Simulation summary

DFT-PBE predicts that Nb₃Sb (space group #223) (+2% uniaxial strain along [110]) has a volume of 18.6 Å³/atom. Measurements on unstrained Nb3Sb (Pm-3n) find a volume of 18.24 Å³/atom (diffraction).
MACE-MPA-0 (machine-learned potential) predicts that argutite (germanium oxide) (+0.8% biaxial strain in the (001) plane) has an E_strained − E_unstrained of 1.212 meV atom⁻¹ and a mean in-plane stress σ∥ (positive = tensile) of 2.429 GPa.
GFN1-xTB (tight binding) gives Al₇AsP₆ (space group #160) a bulk modulus K of 69 GPa.
DFT-PBEsol predicts that CrN₃NbTi (space group #156) (-2% biaxial strain in the (11-20) plane) has a net spin moment of 0.35 μB per atom.
rev-vdW-DF2 gives HgBr₂ (mercury(II) bromide) (space group #137) (-1% biaxial strain in the (001) plane) a volume of 33.1 Å³/atom. In experiments on unstrained HgBr2 (Cmc21), the volume is 32.73 Å³/atom (diffraction).
DFT-PBEsol gives CuSn₂ (space group #225) a lowest optical phonon frequency at Γ (imaginary shown as negative) of 116.5 1/cm.
PET-OMAD-S (machine-learned potential) gives Pd2BiSn (space group P-6m2) a volume of 20.9 Å³/atom.
DFT-r2SCAN predicts that Nb₃Ge (niobium-germanium) (space group #221) (remark: doubtful) has a ⟨vF⟩ of 3.287 10⁵ m/s.